Simulation summary

In experiments on TaLiO3 (R3c), the volume is 10.56 Å³/atom (diffraction). When LiNbO3-type TaLiO3 is calculated with GGA-PBE, the mean atomic volume is 11 Å³ per atom.
Experimentally, LuCd4O(BO3)3 (Cm) has a volume of 11.77 Å³/atom (293 K, diffraction). When LuCd4O(BO3)3 in Cm is calculated with HSE, the mean atomic volume is 12 Å³ per atom.
In the lab, Ta5Si3 (I4/mcm) shows a volume of 15.76 Å³/atom (diffraction). When tetragonal Ta5Si3 is calculated with r²SCAN, the mean atomic volume is 16 Å³ per atom.
In the lab, TlTaS3 (Pnma) shows a volume of 22.97 Å³/atom (diffraction). When TlTaS3 in Pnma is calculated with LAK, the mean atomic volume is 25 Å³ per atom.
In the lab, Na2S (Fm-3m) shows a volume of 23.39 Å³/atom (diffraction). When antifluorite Na2S is calculated with r²SCANh, the mean atomic volume is 23 Å³ per atom.
In experiments on SrSeO4 (P21/c), the volume is 14.52 Å³/atom (diffraction). When SrSeO4 in P21/c is calculated with revPBE, the mean atomic volume is 16 Å³ per atom.
When BaGa2Si2O8 (C2/c) is measured, the volume is 14.66 Å³/atom (diffraction). When BaGa2Si2O8 in C2/c is calculated with HSE, the mean atomic volume is 15 Å³ per atom.
When rubidium-intercalated graphite (RbC8) is calculated with LDA, the mean atomic volume is 13 Å³ per atom.
In the lab, RbBO2 (R-3c) shows a volume of 16.12 Å³/atom (293 K, diffraction). We ran r²SCAN on RbBO2 in No. 167 and found that its mean atomic volume is 16 Å³ per atom.
When NiTiSb (F-43m) is measured, the volume is 16.92 Å³/atom (diffraction). We ran HSE06+D3 on half-Heusler NiTiSb and found that its mean atomic volume is 16 Å³ per atom.
Experimentally, MoSi2 (I4/mmm) has a volume of 13.42 Å³/atom (diffraction). We ran B3LYP on tetragonal MoSi2 and found that its mean atomic volume is 14 Å³ per atom.
When CdCO3 (R-3c) is measured, the volume is 11.39 Å³/atom (diffraction). We ran SCAN on otavite (CdCO3) and found that its mean atomic volume is 11 Å³ per atom.
As measured, Cr5TlSe8 (C2/m) has a volume of 20.76 Å³/atom (diffraction). When pseudo-hollandite Cr5TlSe8 is calculated with HSE06+D3 (remark: D3 may have made this false), the mean atomic volume is 21 Å³ per atom.
In experiments on VLuO4 (I41/amd), the volume is 12.80 Å³/atom (298 K, diffraction). We ran r²SCANh on zircon-type VLuO4 in No. 141 and found that its mean atomic volume is 13 Å³ per atom.
When perovskite BaZrS3 in Pnma is calculated with GGA-PBEsol, the mean atomic volume is 24 Å³ per atom.
In the lab, TaCl5 (C2/m) shows a volume of 26.38 Å³/atom (193 K, diffraction). We ran r²SCAN on TaCl5 in No. 12 and found that its mean atomic volume is 29 Å³ per atom.
Measurements on Ta2MgBa3O9 (P-3m1) find a volume of 13.65 Å³/atom (diffraction). We ran HSE on Ta2MgBa3O9 in No. 164 and found that its mean atomic volume is 14 Å³ per atom.
Experimentally, Al5Er3O12 (Ia-3d) has a volume of 10.72 Å³/atom (102 K, diffraction). When Al5Er3O12 garnet is calculated with AM05, the mean atomic volume is 11 Å³ per atom.
As measured, MnSi (P213) has a volume of 11.84 Å³/atom (diffraction). When B20 MnSi in No. 198 is calculated with AM05, the mean atomic volume is 11 Å³ per atom.
Experiment gives AgAsSe2 (R-3m) a volume of 22.54 Å³/atom (diffraction). When AgAsSe2 in No. 166 is calculated with LDA, the mean atomic volume is 20 Å³ per atom.
In the lab, ScF3 (Pm-3m) shows a volume of 16.15 Å³/atom (300 K, diffraction). When ReO3-type ScF3 is calculated with r²SCANh, the mean atomic volume is 16 Å³ per atom.
When LaPd3 (Pm-3m) is measured, the volume is 18.89 Å³/atom (diffraction). We ran PET-OMat (a learned potential that was trained on PBE), at its own relaxed structure and not DFT's on L12 LaPd3 in Pm-3m and found that its mean atomic volume is 19 Å³ per atom.
In the lab, TaCl4 (C2/m) shows a volume of 24.57 Å³/atom (diffraction). We ran B3LYP on TaCl4 in No. 12 and found that its mean atomic volume is 63 Å³ per atom.
When AlSrLiF6 in No. 163 is calculated with HSE06+D3, the mean atomic volume is 12 Å³ per atom.
When half-Heusler FeNbSb is calculated with OFR2, the mean atomic volume is 17 Å³ per atom.
When YbNaP2S6 in No. 2 is calculated with BEEF-vdW, the mean atomic volume is 24 Å³ per atom.
When K4Nb2S11 (Pca21) is measured, the volume is 25.87 Å³/atom (293 K, diffraction). When K4Nb2S11 in Pca21 is calculated with AM05, the mean atomic volume is 27 Å³ per atom.
In the lab, Fe12PbO19 (P63/mmc) shows a volume of 10.44 Å³/atom (diffraction). We ran r²SCAN+D3 on Fe12PbO19 in No. 194 (remark: D3 may have made this false) and found that its mean atomic volume is 11 Å³ per atom.
In experiments on Fe5Y3O12 (Ia-3d), the volume is 11.84 Å³/atom (diffraction). When Fe5Y3O12 in No. 230 is calculated with HSE06+D3, the mean atomic volume is 12 Å³ per atom.
When VDyO4 (I41/amd) is measured, the volume is 13.34 Å³/atom (diffraction). We ran vdW-DF-cx on zircon-type VDyO4 and found that its mean atomic volume is 13 Å³ per atom.
We ran revTPSS on Au2Y in No. 139 and found that its mean atomic volume is 20 Å³ per atom.
When inverse spinel Fe2CuO4 in No. 74 is calculated with GGA-PBE, the mean atomic volume is 11 Å³ per atom.